Simulation summary

* cobalt iridium germanide CoIr3Ge2 [P-6m2, #187]: PET-OMat-S (machine-learned potential) atomic volume 14.1 A^3/atom
* PuRh3 intermetallic [Pm-3m, #221]: PBEsol atomic volume 15.2 A^3/atom [experiment: volume 16.51 Å³/atom (diffraction)]
* PdNi2AuIn2 [Cmmm]: r2SCAN atomic volume 17.7 A^3/atom
* LiAgAlInS4 [I-4]: PBEsol atomic volume 21.5 A^3/atom
* hafnium molybdenum vanadium nitride HfMo3V2N6 [P3m1, #156]: vdW-DF2 atomic volume 10.6 A^3/atom
* calcium plutonium oxide CaPuO4 [R-3m, #166]: PET-OMat-S (machine-learned potential) atomic volume 12.9 A^3/atom
* Mo4Al3 intermetallic [Fmmm, #69]: HISS atomic volume 15.0 A^3/atom
* Mo2RhNi8 [C2/m]: MACE-MPA-0 (machine-learned potential) atomic volume 12.0 A^3/atom